{"compound": "Ga4N2PAs", "space_group": "P3m1", "system": "ordered, space group P3m1, 20% unlike pairs", "method": "GAM", "remark": "doubtful: it includes the strain energy of another functional's geometry", "energy relative to the P3m1 ordering with 40% unlike pairs [meV per atom]": -17.47}
{"compound": "zinc metavanadate (ZnV2O6)", "space_group": "Amm2", "measured": "ZnV2O6 (C2/m): band gap = 2.09 eV (powder, diffuse reflectance)", "method": "B3PW91", "theoretical band-gap energy [eV]": 3.61}
{"compound": "SnCd3S4", "space_group": "Pm", "method": "PET-OMat-S (machine-learned potential)", "formation energy per atom [eV/atom]": -0.52}
{"compound": "AlTi4W5", "space_group": "P4/mmm", "method": "HSE06", "theoretical band-gap energy [eV]": 0.00}
{"compound": "Sr2AuP", "space_group": "R3m", "method": "PET-OMat-S (machine-learned potential)", "Voigt–Reuss–Hill shear modulus [GPa]": 14.64, "E_VRH [GPa]": 37.23, "elastic constant C11 [GPa]": 51.25, "elastic constant C12 [GPa]": 20.52, "elastic constant C13 [GPa]": 14.06, "elastic constant C33 [GPa]": 45.63}
{"compound": "InGa4N5", "space_group": "Cm", "system": "at 1.5 GPa", "method": "PBEsol", "V/N [Å^3/atom]": 12.0}
{"compound": "Co6GaAl5", "space_group": "Cmmm", "system": "(001) plane strained biaxially by +1%", "method": "HISS", "theoretical band-gap energy [eV]": 0.00}
{"compound": "ordered AlP0.8As0.2", "space_group": "R-3m", "method": "PBEsol", "V/N [Å^3/atom]": 16.4}
{"compound": "Cu2AgIn4", "space_group": "R-3m", "method": "PBEsol", "lowest optical phonon frequency at Γ (imaginary shown as negative) [1/cm]": 62.53}
{"compound": "Mo2RhNi", "space_group": "P4/mmm", "method": "HSE06", "elastic constant C13 [GPa]": 195.2, "elastic constant C33 [GPa]": 432.6, "elastic constant C44 [GPa]": 173.1, "Poisson's ratio (Hill)": 0.292, "longitudinal wave speed cL in a polycrystal [km s⁻¹]": 6.529, "vt (polycrystal) [km s⁻¹]": 3.537}
{"compound": "NbAu6Ni", "space_group": "P4/mmm", "method": "PET-OMat-S (machine-learned potential)", "V/N [Å^3/atom]": 17.1}
{"compound": "NiAs-type IrSn", "method": "optB88-vdW", "elastic constant C13 [GPa]": 127.3, "elastic constant C33 [GPa]": 259.8, "elastic constant C44 [GPa]": 95.59, "Poisson's ratio (Hill)": 0.361, "longitudinal wave speed cL in a polycrystal [km s⁻¹]": 4.168, "vt (polycrystal) [km s⁻¹]": 1.945}
{"compound": "Nb4Ir4Ga2BiSb", "space_group": "I-4", "system": "[110]–[001] shear strain: +2.25%", "method": "HSE06", "nearest-neighbor distance averaged over all atoms [Å]": 2.583, "shortest Nb–neighbor distance in the first coordination shell [Å]": 2.534, "maximum first-shell Nb–neighbour separation r_max [Å]": 3.129}
{"compound": "Cu2SnTe3", "space_group": "Cmc2_1", "system": "(001) plane strained biaxially by +2%", "measured": "unstrained Cu2SnTe3 (cubic, F-43m): density = 6.23 g/cm³", "method": "r2SCAN", "lattice parameter a [Å]": 13.20, "b-axis lattice constant [Å]": 7.605, "lattice constant c [Å]": 7.067, "density ρ [g cm⁻³]": 5.884, "nearest-neighbor distance averaged over all atoms [Å]": 2.631, "shortest Te–neighbor distance in the first coordination shell [Å]": 2.593}
{"compound": "SrAgAl3Ga3", "space_group": "P4mm", "system": "(100) plane strained biaxially by -1.5%", "method": "PBEsol", "density of states within about 0.2 eV of the Fermi energy [states/eV per atom]": 0.248, "strain energy per atom [meV per atom]": 3.458, "mean biaxial stress (tension positive) [GPa]": -1.997}
{"compound": "epsilon1-copper germanide", "space_group": "Pmmn", "system": "(001) plane strained biaxially by +2%", "method": "PBEsol", "density of states within about 0.2 eV of the Fermi energy [states/eV per atom]": 0.262, "strain energy per atom [meV per atom]": 5.013, "mean biaxial stress (tension positive) [GPa]": 3.413}
{"compound": "CoPt", "space_group": "P-3m1", "system": "(0001) plane strained biaxially by +1%", "measured": "unstrained CoPt (P4/mmm): volume = 13.34 Å³/atom (diffraction)", "method": "LAK", "V/N [Å^3/atom]": 14.4}
{"compound": "Sc2PBi", "space_group": "P6_3/mmc", "method": "r2SCAN", "elastic constant C33 [GPa]": 127.4, "elastic constant C44 [GPa]": 65.95, "Poisson's ratio (Hill)": 0.288, "longitudinal wave speed cL in a polycrystal [km s⁻¹]": 4.672, "vt (polycrystal) [km s⁻¹]": 2.548, "Debye temperature (elastic) [K]": 299.1}
{"compound": "FeGaAl", "space_group": "I4mm", "system": "under 8 GPa pressure", "method": "PET-OMat-S (machine-learned potential)", "V/N [Å^3/atom]": 12.3}
{"compound": "C6H4BCl3N2Se", "space_group": "C2/m", "method": "r²SCAN+rVV10", "remark": "doubtful", "harmonic mean of the directional hole effective masses [m_0]": 2.288}
{"compound": "Hf3Cr2In3", "space_group": "Immm", "system": "spins ferromagnetic", "method": "PBEsol", "lattice parameter a [Å]": 4.288, "b-axis lattice constant [Å]": 4.340, "lattice constant c [Å]": 16.08, "density ρ [g cm⁻³]": 10.92, "nearest-neighbor distance averaged over all atoms [Å]": 2.809}
{"compound": "PbSi5Ge6", "space_group": "C222", "method": "GFN1-xTB (tight binding)", "remark": "doubtful: the gap is so narrow that the bands may be inverted", "harmonic mean of the directional hole effective masses [m_0]": 0.158}
{"compound": "discandium carbide (Sc2C)", "space_group": "P-3m1", "method": "r2SCAN", "elastic constant C44 [GPa]": -6.33}
{"compound": "VPd2", "space_group": "Immm", "system": "(010) plane strained biaxially by -1%", "measured": "unstrained VPd2 (Immm): volume = 14.18 Å³/atom (diffraction)", "method": "MEAM (force field)", "V/N [Å^3/atom]": 14.4}